Simulation summary

LiAgB2 (space group R3m, No. 160) by DFT (PBEsol) -> electrical resistivity at 300 K 18 μΩ-cm
Cs2MgSnCl6 (space group Fm-3m, No. 225) by HSE06 hybrid DFT -> calculated E_gap 3.9 eV
Tl2PtS2 (space group Cmce, No. 64) by r2SCAN+rVV10 -> cell volume per atom 23 A^3/atom
tetragonal Rb2KInF6 by r2SCAN meta-GGA -> cell volume per atom 19 A^3/atom [experiment: volume 18.76 Å³/atom (270 K, diffraction)]
CaAu5 (space group F-43m, No. 216) by r2SCAN meta-GGA -> solar-weighted absorptance of a planar surface 38 %, LSPR quality factor −ε′/ε″ (λ = 633 nm) 0.48, optical reflectivity at a wavelength of 633 nm 62 %, light transmittance τ_v of a layer of thickness 10 nm under daylight illumination 28 %, reflectance difference between polarizations at 633 nm 0 points, second-highest principal plasma energy divided by the highest 1
SnSb2Te4 (space group R-3m, No. 166) by the Wannier-Mott model (on r2SCAN's masses and permittivity) -> Wannier-Mott exciton radius 178.5 Å, excitonic binding energy E_B from the Mott–Wannier model 0.001 eV
KPd3Bi4 (space group P-3m1, No. 164) by r2SCAN meta-GGA -> E_compound − E_competing phases 30 meV/atom, electronic density of states at the Fermi level N(E_F) 0.44 per eV per atom
Sr2TiGeO6 (space group Fm-3m, No. 225) by an independent-particle absorption spectrum (r2SCAN, shifted to G0W0's gap) -> optical absorption edge taken at α = 1 μm⁻¹ 4.96 eV, Δn at 230 nm 0.000, index of refraction n for 230 nm light 2.87, calculated optical absorption edge minus bandgap 0.12 eV
CoSc(BO3)2 (space group P2_1/c, No. 14) by r2SCAN+rVV10 -> heat of formation -2.6 eV per atom
Mo3Ir4Sn8 (space group P-3m1, No. 164) by r2SCAN meta-GGA -> cell volume per atom 20 A^3/atom
NaBa3SbO6 (space group R-3c), element: Sb by r2SCAN, harmonic -> lowest Γ-point optical phonon frequency (r2SCAN, negative if imaginary) 80 cm-1, maximum Γ-point phonon frequency ω_max (r²SCAN, no non-analytic term correction) 609 cm-1, minimum r2SCAN phonon frequency at cell-doubling zone-boundary points (negative if imaginary) 60 cm-1, r²SCAN minimum phonon frequency (negative if imaginary, otherwise set to 0) 0 cm-1, highest frequency in the r²SCAN phonon dispersion 615 cm-1, centre of gravity of the r²SCAN vibrational density of states 268 cm-1
HfAu4 (space group I4/m) by r2SCAN meta-GGA -> heat of formation -0.4 eV per atom
Tl3SbO4 (space group P63) by r2SCAN meta-GGA -> electron effective mass for density of states calculations 0.49 m_0, effective electron mass m_n* in the direction of lowest mass 0.47 m_0, maximum directional electron effective mass 0.56 m_0, vertical energy gap from the conduction band edge to the next band up 0.72 eV, hole density-of-states effective mass 5.53 m_0, m_h* along the lightest direction 2.02 m_0
K2MoAs2 (space group R-3, No. 148), non-spin-polarized by r2SCAN meta-GGA -> calculated density 3.87 g/cc, E_coh 2.90 eV per atom, electronic density of states at the Fermi level N(E_F) 0.645 per eV per atom
Li5S2Br (space group P3m1) by r2SCAN meta-GGA -> calculated density 2.07 g/cc, E_compound − E_competing phases 35 meV/atom, E_coh 3.42 eV per atom
Zn4SI6 (space group R3, No. 146) by HSE06 hybrid DFT -> calculated E_gap 3.5 eV
Y6NiI10 (space group P-1) by r2SCAN+rVV10 -> max(⟨m_e*⟩, ⟨m_h*⟩) 1.89 m_0
SrBeSi (space group P6_3/mmc, No. 194) by r2SCAN meta-GGA -> heat of formation -0.3 eV per atom
LaYO2Te (space group Cmcm, No. 63) by r2SCAN meta-GGA -> high-frequency dielectric constant ε_∞ (r2SCAN) 6.28
zirconium(IV) fluoride (space group P4_2/m, No. 84) by r2SCAN meta-GGA -> heat of formation -4.0 eV per atom [experiment: ZrF4 (C2/c): formation enthalpy -445 kcal/mol (single crystal, 298 K)]
holmium digermanate (space group P4_12_12, No. 92) by r2SCAN meta-GGA -> ε_∞ 3.50, lowest Γ-point optical vibrational wavenumber 57 cm-1, max. Gamma-point phonon frequency (incl. LO/TO splitting) 902 cm-1, mean wavenumber of the polar vibrational modes 202 cm-1
BaPtBi (space group P213) by DFT (PBEsol) -> heat of formation -0.7 eV per atom
LaY2Si2 (space group Cmmm) by r2SCAN meta-GGA (remark: the magnetic order is undecided) -> total magnetic moment per atom 0.1 μ_B/atom
IBrCl2 (space group P-1, No. 2) by r2SCAN meta-GGA -> principal EFG component V_zz at I -171.31 10²¹ V/m², asymmetry parameter of the electric field gradient at the iodine site 0.03, frequency of the upper ¹²⁷I NQR line 854.8 MHz
BeB2O4 (space group R-3, No. 148) by r2SCAN meta-GGA -> calculated E_gap 8.3 eV
IrSiS (space group P2_1/c, No. 14) by r2SCAN meta-GGA -> cell volume per atom 16 A^3/atom
Nb5N7 (space group Immm, No. 71) by r2SCAN meta-GGA -> total magnetic moment per atom 0.0 μ_B/atom
YAc3Sb2 (space group P-4m2) by DFT (PBEsol) -> total magnetic moment per atom 0.0 μ_B/atom
ordered Ga0.5Al0.5As (space group R3m, No. 160) by GW (G₀W₀@r2SCAN) -> calculated E_gap 2.1 eV
AuAlO2 (space group R-3m) by r2SCAN meta-GGA -> cell volume per atom 11 A^3/atom
Cs2KCoF6 (space group Fm-3m) by r2SCAN meta-GGA -> calculated density 4.54 g/cc, E_compound − E_competing phases -41 meV/atom, E_coh 4.01 eV per atom
monoclinic silicon monoarsenide by HSE06 hybrid DFT -> calculated E_gap 1.5 eV [experiment: band gap 1.45 eV (powder, diffuse reflectance)]